Calculated properties

When TiNiH in No. 123 is calculated with r²SCAN, the largest atomic moment is 0.55 μB, the magnetisation is 0.52 T, the size of the spin polarisation at Fermi level is 8 % and the lead of parallel spins over the best other order is 16 meV per magnetic atom.
We ran r²SCAN on L21 Cu₂MnAl and found that its net moment is 0.94 μB per atom. Measurements on it find a saturation moment per atom of 0.95 μB (moment per Mn).
When MnF₃ in No. 140 is calculated with r2SCAN+U, the largest atomic moment is 3.47 μB, the magnetisation is 0.84 T, the size of the spin polarisation at Fermi level is 100 % and the lead of parallel spins over the best other order is 123 meV per magnetic atom. In experiments on MnF3 (monoclinic, C2/c), the ordered moment is 4 μB (for Mn, neutron diffraction).
We ran GGA-PBE on Na₃VO₄ in No. 218 and found that its volume is 14.4 Å³ per atom.
We ran r2SCAN+rVV10 on Rb₂CuRhCl₆ in No. 225 and found that its density is 4.03 g/cm³, its energy above competing phases is 4 meV/atom and its cohesive energy is 3.41 eV/atom.
We ran r²SCAN on layered polysilane (SiH) and found that its density is 1.39 g/cm³ and its cohesive energy is 3.47 eV/atom.
We ran r2SCAN+rVV10 on EuZnSn in No. 44 and found that its calculated band gap is 0.00 eV.
We ran r2SCAN+rVV10 on TlCuFe₂Te₄ in No. 42 and found that its net moment is 0.00 μB per atom.
When BiAuS₂ in No. 15 is calculated with r2SCAN+rVV10, the density is 7.80 g/cm³ and the cohesive energy is 3.36 eV/atom.
We ran GGA-PBE on Ni₃CuN in No. 221 and found that its density is 8.05 g/cm³, its energy above competing phases is 5 meV/atom, its cohesive energy is 4.61 eV/atom and its states at Fermi level is 0.92 per eV per atom.
We ran r²SCAN on NiSe in No. 29 and found that its largest atomic moment is 1.08 μB, its magnetisation is 0.00 T and its lead of parallel spins over the best other order is -42 meV per magnetic atom.
When NaFe(TeO₃)(OH)₂ in No. 46 is calculated with r2SCAN+U, the net moment is 0.00 μB per atom.
When Cs₁₀Fe₂O₃Se₅ in No. 164 is calculated with r2SCAN+rVV10, the density is 4.12 g/cm³, the energy above competing phases is 17 meV/atom and the cohesive energy is 3.41 eV/atom.
We ran r²SCAN on GdAl3 in Pm-3m and found that its net moment is 0.00 μB per atom.
We ran r²SCAN on NiMnCr₂O₆ in No. 146 and found that its largest atomic moment is 2.61 μB, its magnetisation is 0.86 T and its lead of parallel spins over the best other order is -49 meV per magnetic atom.
We ran r²SCAN on Ti₂InB in No. 194 and found that its shear modulus is 74 GPa and its Young's modulus is 181 GPa.
When RbKO in No. 215 is calculated with r²SCAN, the static permittivity is 8.8.
When PtRh₂O₄ in No. 13 is calculated with r²SCAN, the density is 8.39 g/cm³, the energy above competing phases is 208 meV/atom, the cohesive energy is 4.60 eV/atom and the states at Fermi level is 0.46 per eV per atom.
We ran GGA-PBE on Na₃NbSe₄ in No. 161 and found that its net moment is 0.00 μB per atom.
When NiReF₆ in No. 87 is calculated with PBE+U, the energy of formation is -2.35 eV per atom.
We ran HSE on MgZnSeS in No. 156 and found that its calculated band gap is 3.09 eV.
When IrGe in No. 12 (non-spin-polarized) is calculated with r²SCAN, the volume is 16.1 Å³ per atom. As measured, IrGe (Pnma) has a volume of 15.37 Å³/atom (diffraction).
When KBiTi₂O₆ in No. 25 is calculated with r²SCAN, the net moment is 0.00 μB per atom.
When Ba3NiGe5 in R32 is calculated with r²SCAN, the energy of formation is -0.60 eV per atom.